With LDA, we obtain for ordered K0.5Rb0.5AlO2 (I-4) (remark: doubtful: it includes the strain energy of another functional's geometry) an E_form of -2.89 eV atom⁻¹. Calculations on RhGeO4 (Cmmm) (+1% uniaxial strain along [010]) with TPSS yield a DOS within ~0.2 eV of E_F of 0.491 states/eV per atom. Calculations on ZrSnO4 (Cmmm) with r2SCAN yield a V/N of 12.6 Å³/atom. Calculations on Al2B3N5 (I-4m2) (ε_biax = -1% in the (100) plane) with HSE06 yield a cell length c of 19.85 angstrom, a density ρ of 3.528 g cm⁻³, a mean nearest-neighbor separation of 1.665 angstrom, a shortest bond length from Al to its first coordination sphere of 1.802 angstrom, a distance from Al to its farthest first-shell neighbor of 1.817 angstrom and a strain component in the direction normal to (100) of 0.338 %. Calculations on ordered NbSi0.75Ge0.25Se (I-42m) with optPBE-vdW yield a DOS within ~0.4 eV of E_F of 0.457 states/eV per atom. Calculations on Nb3RuCN3 (Pm) with r2SCAN+SOC (remark: doubtful: it includes the strain energy of another functional's geometry) yield an E_form of -0.72 eV atom⁻¹. With rVV10, we obtain for ordered Sn0.125Si0.875 (P-4m2) (ε_biax = -1% in the (001) plane) a theoretical E_g^dir of 0.422 eV. With HSE06, we obtain for NaInS2 (P-3m1) a theoretical E_g^dir of 3.096 eV and a harmonic average of the effective mass of holes over crystal directions of 0.662 mₑ. With PET-OMat-S (machine-learned potential), we obtain for IrPdGeSi (Pmn2_1) an arithmetic mean of the Voigt and Reuss shear moduli of 72.71 GPa, a Young's modulus E in the Hill approximation of 190.6 GPa, a Hill-averaged Poisson ratio of 0.310, a longitudinal wave velocity of the polycrystalline aggregate of 4.977 km/s, a v_t (polycrystal) of 2.610 km/s and a θ_D from elastic constants of 348.3 K. With r2SCAN+rVV10, we obtain for MoZnInF6 (P312) (remark: doubtful) a CBM effective mass of 0.92 mₑ. With PBEsol, we obtain for CsY2TlSe4 (P-6m2) (uniaxial [0001] strain of +1%) a V/N of 29.5 Å³/atom. With optB88-vdW, we obtain for xenotime-type lutetium arsenate (at 6 GPa) a V/N of 12.4 Å³/atom. Experiment gives LuAsO4 (I41/amd) at ambient pressure a volume of 12.53 Å³/atom (diffraction). Calculations on GaAl6P2As5 (R3m) with HSE06 yield a theoretical E_g^dir of 2.434 eV. Calculations on Cd2AsI (I-42d) with CAM-B3LYP (remark: without LO-TO splitting) yield an ω_max(Γ) of 252 cm^-1. With MACE-MPA-0 (machine-learned potential), we obtain for CoLi7 (I4/mmm) a bulk modulus B_0 of 21 GPa. With HSE06, we obtain for TiCrC2 (R3m) a theoretical energy band gap of 0.00 eV.